Mg<sub>2</sub>TiGeO<sub>6</sub> (Amm2), 2 + 2 superlattice by r2SCAN → calculated energy gap 2.58 eV
LiCuAl<sub>2</sub>Se<sub>4</sub> (I-4) by HSE06 → calculated energy gap 3.03 eV
Ba2CuO3 (Immm) by HSE06 → calculated energy gap 0.00 eV
Zr<sub>2</sub>TaBi (P4/mmm) by OFR2 → calculated energy gap 0.00 eV
Au<sub>2</sub>MnRhS<sub>4</sub> (P2/c), 2 + 2 superlattice by HSE06 (remark: doubtful: the cell isn't fully relaxed) → calculated energy gap 0.00 eV
InAl<sub>2</sub>NAsP (Pm), 1 + 1 superlattice by HSE06 → calculated energy gap 0.32 eV
MgSnO3 (Cmcm) by r2SCAN → calculated energy gap 2.82 eV; vs expt.: MgSnO3 (phase not stated): optical gap 3.38 eV (film, direct allowed, spray-deposited from 1:1 Mg:Sn solution, annealed at 500 C, Tauc plot)
RbCs<sub>2</sub>Cu<sub>3</sub>P<sub>2</sub> (R-3m) by r2SCAN → calculated energy gap 1.43 eV
α-SnS (Pnma) by HSE06 → calculated energy gap 1.18 eV; vs expt.: band gap 1.08 eV (orthorhombic, single crystal, 300 K, indirect, optical absorption)
OsRuN<sub>4</sub> (P2/m), 1 + 1 superlattice by HSE06 → calculated energy gap 0.00 eV
CrV<sub>2</sub>C (Cmcm) by optB88-vdW → calculated energy gap 0.00 eV
BaS<sub>3</sub> (Aea2) by PBEsol → calculated energy gap 0.93 eV; vs expt.: BaS3 (P-421m): band gap 2.51 eV (nanostructure, diffuse reflectance)